r2SCAN+rVV10 predicts that CuHg2Be2GaTe6 in C2, #5 has a K_0 of 53 GPa.
r2SCAN gives Rb2Ti2Nb5O10 in I4/mmm, #139 a K_0 of 114 GPa.
r2SCAN predicts that Ba2CuNbO6 in Fm-3m, #225 has a K_0 of 150 GPa.
r2SCAN predicts that Ti6Ru6OsAl in C2/m, #12 has a K_0 of 234 GPa.
r2SCAN+rVV10 predicts that Pd6Ge2Te in P-62m, #189 has a K_0 of 152 GPa.
r2SCAN predicts that KCuZrTeSe2 in Pnma, #62 has a K_0 of 31 GPa.
r2SCAN predicts that Nb8Co7Ge8 in F-43m, #216 has a K_0 of 186 GPa.
r2SCAN gives Na6Ca4(O2)(SO4)6 in P1, #1 a K_0 of 47 GPa.
r2SCAN gives ThTiO4 in I41/a, #88 a K_0 of 176 GPa.
PBEsol predicts that RhIr4 in I4/m, #87 has a K_0 of 371 GPa.
r2SCAN+rVV10 gives Y3NTe3 in P21/c a K_0 of 55 GPa.
r2SCAN predicts that Be6SiCl4F12 in I-43m, #217 has a K_0 of 63 GPa.
Experiment gives CuReO4 (I41cd) a bulk modulus of 26 GPa (295 K, synchrotron X-ray diffraction in a diamond anvil cell with helium). r2SCAN gives CuReO4 in Fd-3m, #227 a K_0 of 90 GPa.
r2SCAN predicts that KVO3·H2O in P212121, #19 has a K_0 of 32 GPa.
r2SCAN predicts that LuScO2 in R-3m, #166 has a K_0 of 131 GPa.
r2SCAN predicts that Hf2GaC in R-3m, #166 has a K_0 of 147 GPa.
r2SCAN predicts that PbMgMo3O12 in P21/c, #14 has a K_0 of 22 GPa.
r2SCAN+rVV10 predicts that Cs2CaLu4Te8 in Pmma, #51 has a K_0 of 34 GPa.
r2SCAN predicts that LiBeSb in F-43m has a K_0 of 58 GPa.
r2SCAN+rVV10 gives Na3Ba4CuTe4F4 in P-42m a K_0 of 39 GPa.
r2SCAN+U predicts that Mn2ScSbO6 in C2/c, #15 has a K_0 of 146 GPa.
r2SCAN predicts that Li6Zn6SbO4(AsO4)5 in P1, #1 has a K_0 of 76 GPa.
r2SCAN+rVV10 predicts that Mn2ZrTe4 in P21/m, #11 has a K_0 of 44 GPa.
r2SCAN+rVV10 gives K2H2C(OH)2 in P-1, #2 a K_0 of 20 GPa.
r2SCAN+rVV10 predicts that AgBe6Au11O24 in P-1, #2 has a K_0 of 141 GPa.
r2SCAN+U gives Ba7CaCu4Ir4O24 in P2 a K_0 of 117 GPa.
r2SCAN gives RuP in P213, #198 a K_0 of 152 GPa.
r2SCAN+rVV10 gives Ta3Ir4Al2Sb3 in Fmm2, #42 a K_0 of 189 GPa.
r2SCAN predicts that Y2HfN3 in Fddd, #70 has a K_0 of 204 GPa.
r2SCAN+rVV10 predicts that Ca2Y2As2SeS in I4/mmm, #139 has a K_0 of 71 GPa.
PBEsol predicts that Al6Zr20N15 in Amm2, #38 has a K_0 of 190 GPa.
r2SCAN gives IrO2 in Pbcn a K_0 of 267 GPa.